{"compound": "ordered Ba0.5Sr0.5PbO3", "space_group": "P4/mmm, no. 123", "method": "GGA-PBEsol", "volume [Å³ per atom]": 15.4}
{"compound": "CuTaS3", "space_group": "Pnma", "system": "-1.5% uniaxial strain along [001]", "method": "GGA-PBEsol", "volume [Å³ per atom]": 18.9, "observed": "unstrained CuTaS3 (Pnma): volume 19.80 Å³/atom (diffraction)"}
{"compound": "Hf2Ti3VN6", "space_group": "Cm", "system": "+0.5% uniaxial strain along [001]", "method": "GGA-PBEsol", "volume [Å³ per atom]": 10.0}
{"compound": "ordered Hf0.25Zr0.75O2", "space_group": "C222, no. 21", "system": "+1.5% equibiaxial strain in (100)", "method": "MACE-MPA-0 (machine-learned potential)", "volume [Å³ per atom]": 15.0}
{"compound": "ordered Sr0.5Ca0.5TiO3", "space_group": "Imm2, no. 44", "method": "DFT-LDA", "volume [Å³ per atom]": 11.1}
{"compound": "TaNb2CN2", "space_group": "Cm", "method": "r2SCAN meta-GGA", "volume [Å³ per atom]": 11.2}
{"compound": "MnBr2", "space_group": "C2/m, no. 12", "method": "rev-vdW-DF2", "volume [Å³ per atom]": 26.2}
{"compound": "ReWS2Se2", "space_group": "P3m1, no. 156", "method": "PBE+D3(BJ)", "volume [Å³ per atom]": 18.3}
{"compound": "CoNi2Cu", "space_group": "C2/m, no. 12", "method": "PET-OMat-S (machine-learned potential)", "volume [Å³ per atom]": 11.0}
{"compound": "Ga2AlP2As", "space_group": "P3m1, no. 156", "method": "r2SCAN meta-GGA", "volume [Å³ per atom]": 21.2}
{"compound": "ordered CuTe0.5Se0.5", "space_group": "P-6m2, no. 187", "method": "GGA-PBE", "volume [Å³ per atom]": 19.1}
{"compound": "LiFePO4", "space_group": "I-4", "method": "PET-OMat-S (machine-learned potential)", "volume [Å³ per atom]": 12.6, "observed": "LiFePO4 (Pnma): volume 10.41 Å³/atom (293 K, diffraction)"}
{"compound": "Ge", "method": "rSCAN", "volume [Å³ per atom]": 23.0, "observed": "volume 22.63 Å³/atom (298 K, diffraction)"}
{"compound": "Zr3CN2", "space_group": "Immm, no. 71", "system": "+1% uniaxial strain parallel to [001]", "method": "CHGNet 0.3.0 (machine-learned potential)", "volume [Å³ per atom]": 12.6}
{"compound": "SnSbCl", "space_group": "P3m1, no. 156", "system": "6 GPa", "method": "DFT-LDA", "volume [Å³ per atom]": 25.1}
{"compound": "ScAlO3", "space_group": "C2/m, no. 12", "system": "+1.6% equibiaxial strain in (001)", "method": "rigid-ion Morse (force field)", "volume [Å³ per atom]": 11.1, "observed": "unstrained ScAlO3 (Pnma): volume 9.30 Å³/atom (283 K, diffraction)"}
{"compound": "AgAl", "space_group": "Cmmm", "method": "PET-OMAD-S (machine-learned potential)", "volume [Å³ per atom]": 16.4, "observed": "AgAl (R-3m): volume 17.18 Å³/atom (diffraction)"}
{"compound": "Ru2Co4NiPt", "space_group": "P2/m", "system": "-3% biaxial strain in the (010) plane", "method": "GGA-PBE", "volume [Å³ per atom]": 12.0}
{"compound": "AlP", "space_group": "Pa-3, no. 205", "method": "GGA-PBE", "volume [Å³ per atom]": 19.1}
{"compound": "TaWSSe3", "space_group": "P3m1, no. 156", "system": "-2.4% equibiaxial strain in (11-20)", "method": "rev-vdW-DF2", "volume [Å³ per atom]": 20.1}
{"compound": "TiO2-B", "system": "+0.75% equibiaxial strain in (100)", "method": "MACE-MPA-0 (machine-learned potential)", "volume [Å³ per atom]": 12.4, "observed": "unstrained TiO2 (P42/mnm): volume 10.39 Å³/atom (300 K, diffraction)"}
{"compound": "NbWCr2N2", "space_group": "P4mm", "method": "GGA-PBE", "volume [Å³ per atom]": 11.0}
{"compound": "Mg2Sb", "space_group": "Fm-3m", "method": "GGA-PBEsol", "volume [Å³ per atom]": 26.8}
{"compound": "Al3PAs2", "space_group": "I-4m2, no. 119", "system": "+1.5% uniaxial strain parallel to [100]", "method": "PBE+D3(BJ)", "volume [Å³ per atom]": 22.1}